Simulation summary

Zr4InAlN2 in P-6m2, no. 187, -2% isotropic strain within the (0001) plane by PBEsol -> density of states within about 0.2 eV of the Fermi level 0.382 states/eV per atom, energy relative to the unstrained cell 11.61 meV/atom, mean in-plane stress, positive in tension -5.824 GPa
TiMoN2 in P4/mmm, no. 123 by PBEsol (remark: without LO-TO splitting) -> highest zone-center phonon 525 cm-1
Pb3Si5 in Pmm2, no. 25 by r²SCAN -> lattice constant a 4.059 Å, lattice constant b 4.242 Å, lattice constant c 12.48 Å, density 5.890 g/cm³, mean distance to the nearest neighbour 2.503 Å, shortest distance from Si to its first shell of neighbours 2.397 Å
Ge2N2O in Cmc2_1, no. 36, -1.2% isotropic strain within the (100) plane by PBE -> lattice constant a 9.509 Å, lattice constant b 5.779 Å, lattice constant c 5.131 Å, density 4.459 g/cm³, mean distance to the nearest neighbour 1.814 Å, shortest distance from O to its first shell of neighbours 1.793 Å [measured: Ge2N2O (Cmc21): a = 9.312, b = 5.755, c = 5.105 Å (time-of-flight neutron diffraction, on the paper's own axes)]
Sn2Mo2S7Se in P3m1, no. 156, ε_[11-20] = +0.5%, uniaxial by PBE+D3(BJ) -> mean transverse strain -0.123 %
ZnMn2Se4 in Fd-3m, no. 227 by PBEsol -> volume 20.4 Å³/atom
KLiH2Te2 in Pm by HSE06@PBE -> calculated smallest direct gap 3.111 eV
Ir11Ni in P-6m2, at 6 GPa by optB88-vdW -> density of states within about 0.4 eV of the Fermi level 1.294 states/eV per atom
W3MoS8 in P-6m2, +2.25% biaxial strain in the (0001) plane by GFN1-xTB (tight binding) -> calculated band gap 0.38 eV [measured: Mo0.25W0.75S2 (alloy, P63/mmc): band gap = 2.27 eV (1 layer, 300 K, scanning tunnelling spectroscopy)]
marcasite-type RuP2 in Pnnm, +3% uniaxial strain along [100] by r²SCAN -> lattice constant a 5.265 Å, lattice constant b 5.865 Å, lattice constant c 2.867 Å, density 6.115 g/cm³, mean distance to the nearest neighbour 2.297 Å, shortest distance from Ru to its first shell of neighbours 2.362 Å [measured: RuP2 (Pnnm): a = 5.117, b = 5.891, c = 2.871 Å (diffraction, on the paper's own axes); unstrained RuP2 (Pnnm): density = 6.261 g/cm³ (x-ray)]
Y2Ni8GaAl in Cmmm by r²SCAN -> density of states within about 0.4 eV of the Fermi level 0.616 states/eV per atom
ordered LiBr0.75Cl0.25 in Pm-3m, no. 221, applied [001]–[110] shear of +2.25% by GW (G₀W₀@PBE) -> calculated smallest direct gap 7.358 eV
ordered Mg0.25Zn0.75O in P3m1, no. 156, ε_[0001] = +3%, uniaxial by PBEsol0 -> calculated smallest direct gap 3.453 eV [measured: Mg0.25Zn0.75O (alloy, wurtzite, P63mc): band gap = 3.8 eV (film, 300 K, optical absorption)]
In2AlSb3 in P3m1, +1% uniaxial strain along [11-20] by PET-MAD-S 1.6 (machine-learned potential) -> volume 33.2 Å³/atom
BiPSeTe2, 2D sheet by revPBE -> electron effective mass 0.09 m_e
GePb3 in P2/m, no. 10 by PET-OMAD-S (machine-learned potential) -> shear modulus (Hill average) 7.87 GPa, Young's modulus (Hill average) 22.09 GPa, Poisson's ratio (Hill average) 0.403, longitudinal speed of sound in a polycrystal 2.166 km/s, transverse speed of sound in a polycrystal 0.874 km/s, elastic Debye temperature 97.07 K